Computed values

Calculations on AlGa2InAs4 (space group No. 8) (+1.5% axial strain along [001] at fixed cross-section) with TASK yield a direction-averaged hole mass mh (harmonic mean) of 0.190 m₀. Calculations on ZnCdAsCl (space group No. 160) with PBEsol+D3(BJ) yield a wavenumber of the lowest-lying optical phonon at the Brillouin zone centre (negative if imaginary) of -36.38 cm⁻¹. With PBEsol, we obtain for Ga4N2PAs (space group No. 121) (+3% isotropic strain within the (110) plane) a mean atomic volume of 17 Å3/atom. With rSCAN, we obtain for Ta2ScLaO8 (space group No. 3) a ΔEf of -3.5 eV per atom. With PBEsol, we obtain for CuRu2 (space group No. 225) a mean atomic volume of 14 Å3/atom. With PBEsol, we obtain for TaBiBa2S6 (space group No. 225) an electron effective mass m* of 0.58 m₀. With PBE0@PBE, we obtain for NbYO4 (space group No. 65) (external pressure of 5 GPa) a calculated Eg of 5.0 eV. Experiment gives NbYO4 (monoclinic fergusonite, C2/c) at ambient pressure a band gap of 4.56 eV (powder, 300 K, diffuse reflectance). Calculations on Ni8GeSi7 (space group Cm) (-1.5% biaxial strain in the (001) plane, other dimensions held) with PBEsol (remark: doubtful) yield a strain energy Es of 7.112 meV atom⁻¹. Calculations on P2TeSe (space group No. 166) with r2SCAN yield a density of states within about 0.2 eV of the Fermi energy of 0.441 states/eV per atom. With r2SCAN, we obtain for Al2GaScN4 (space group No. 6) (+3% isotropic strain within the (010) plane) a strain energy Es of 23.16 meV atom⁻¹ and an average in-plane stress (σxx + σyy)/2 (tensile > 0) of 10.51 GPa. With PET-MAD-S 1.6 (machine-learned potential), we obtain for Sr2MgGe2O7 (space group P-421m) (+0.5% uniaxial strain along [001]) a strain energy Es of 0.124 meV atom⁻¹ and a σ (uniaxial, tension positive) of 0.550 GPa. With BLYP, we obtain for NiSi (space group No. 194) (starting from the wurtzite structure) a density of states within about 0.2 eV of the Fermi energy of 0.571 states/eV per atom, an average Fermi velocity of 6.355 10⁵ m/s and a total energy with respect to the P213 structure of 155.0 meV atom⁻¹. Calculations on In2ScBN4 (space group No. 156) with HSE06 yield a calculated smallest valence-to-conduction band gap at the same k-point of 1.655 eV. Calculations on Zr3SnS2Se6 (space group No. 6) with PBE+D3(BJ) yield a ΔEf of -1.1 eV per atom. Calculations on 27R-SiC (space group R3m) with r2SCAN yield a mean atomic volume of 10 Å3/atom. Experiment gives it a volume of 10.34 Å³/atom (27-layer polytype, diffraction). Calculations on Ba2Si3Ge (space group No. 44) (under uniaxial strain of +1.5% in the [010] direction) with r2SCAN yield a density of states within about 0.2 eV of the Fermi energy of 0.303 states/eV per atom.